Computed values

Compound & Symmetry & Case & Functional & Result & measured \\
\hline
(001) HfTaAl6 surface & P4/mmm, No. 123 & - & DFT-PBEsol & γ_surf 2.1 J m-2 & - \\
YB2C2 & P4/mbm & - & DFT-r2SCAN & crystal density 4.39 g/cm3; energy above the lowest-energy combination of other phases -48 meV atom⁻¹; E_coh per atom 6.88 eV per atom; total density of states (TDOS) at EF 0.18 per eV per atom & - \\
AgGaGe2Se6 & Cc & - & r2SCAN+rVV10 & enthalpy of formation -0.4 eV per atom & - \\
SrSc2O4 & Pnma & - & DFT-r2SCAN & atomic volume 12 Å3/atom & - \\
Ta3Mo3N4 & P4mm, No. 99 & - & DFT-r2SCAN & elongation of the Wulff shape 1; flatness of the Wulff construction 1.7; dominant facet family's share of the equilibrium crystal shape (ECS) area 45 %; weighted surface energy of the Wulff shape 1.98 J m-2; ΔEf (5 nm particle) -0.654 eV per atom; sphericity of the Wulff shape 0.83 & - \\
YB & R-3m, No. 166 & - & r2SCAN+rVV10 & atomic volume 17 Å3/atom & - \\
Sr24Sb7(BO3)8P & P-3m1, No. 164 & - & DFT-r2SCAN & crystal density 4.29 g/cm3; energy above the lowest-energy combination of other phases 2 meV atom⁻¹; E_coh per atom 5.43 eV per atom & - \\
Y2MnSi2 & C2/m, No. 12 & - & DFT-r2SCAN & enthalpy of formation -0.8 eV per atom & - \\
(110) gadolinium ruthenate surface & Fd-3m, No. 227 & - & the study of adsorption in HSE06 (starting from r2SCAN's structures) & hydrogen adsorption energy calculated with the HSE06 hybrid functional -1.25 eV & - \\
Tm2Cu2Hg & P4/mbm, No. 127 & - & DFT-r2SCAN & crystal density 11.28 g/cm3; energy above the lowest-energy combination of other phases 14 meV atom⁻¹; total density of states (TDOS) at EF 0.74 per eV per atom & - \\
monoclinic Ni4B3 & - & - & DFT-r2SCAN & rigidity modulus 101 GPa; modulus of elasticity 265 GPa & - \\
Cu2NiTeO6 & I212121 & (110) surface & r2SCAN+U & γ_surf 1.0 J m-2 & - \\
FeIn(BO3)2 & R-3, No. 148 & - & r2SCAN+U & net magnetic moment μ 0.0 μB per atom & - \\
güggenite (Cu2MgO3) & - & - & DFT-r2SCAN & atomic volume 10 Å3/atom & volume 9.94 Å³/atom (diffraction) \\
Ca3Al8ZrO16 & Cm & no spin & DFT-r2SCAN & crystal density 3.95 g/cm3; E_coh per atom 6.26 eV per atom; total density of states (TDOS) at EF 0.273 per eV per atom & - \\
Na3Li & Immm, No. 71 & - & DFT-r2SCAN & atomic volume 33 Å3/atom & - \\